Calculated properties

With DFT (LDA), we obtain for Rh (Fm-3m) a density of states N(E) averaged over approximately E$_{F}$ ± 0.2 eV of 1.219 states/eV per atom, an average v$_{F}$ of 6.417 10⁵ m/s, a Hill shear modulus of 183.0 GPa, a VRH-averaged elastic modulus E of 461.0 GPa, a single-crystal elastic constant C11 of 504.0 GPa and a single-crystal elastic constant C12 of 228.0 GPa. Experimentally, it has a shear modulus of 150 GPa (298 K), a Young's modulus of 378.54 GPa, a C11 of 412.6 GPa (single crystal, 300 K) and a C12 of 194 GPa (fcc, 300 K).
Calculations on WMoC (P3m1) with PET-OMat-S (machine-learned potential) yield a bulk modulus of 279 GPa.
With DFT (PBEsol), we obtain for zinc-blende aluminum phosphide a unit-cell parameter a of 5.468 Å, a volumetric mass density of 2.355 g cm⁻³, a ⟨d$_{NN}$⟩ of 2.368 Å and an average distance between P and its 4 nearest neighbours of 2.368 Å. When it is measured, a = 5.451 Å (cubic) and the density is 2.4 g/cm³ (cubic, 300 K).
Calculations on blue gold (AuIn$_{2}$) (biaxially strained by -3% in the (001) plane) with DFT (PBEsol) (remark: doubtful) yield an electrical resistivity at 300 K of 6.9 μΩ cm. Experiment gives unstrained AuIn2 (Fm-3m) a resistivity of 6.3 μΩ cm (273 K).
Calculations on ordered Sc$_{0.25}$Al$_{0.75}$N (Pm-3m) with DFT (PBEsol) yield a bulk modulus of 241 GPa.
Calculations on antifluorite sodium selenide with PBEsol+SOC yield a directionally averaged hole effective mass (harmonic mean) of 0.688 m_e.
With DFT (PBEsol), we obtain for NbMoCN (P3m1) a bulk modulus of 340 GPa.
Calculations on WTiC$_{2}$ (Pmm2) with PET-MAD-S 1.6 (machine-learned potential) yield an average volume per atom of 10.5 Å³ per atom.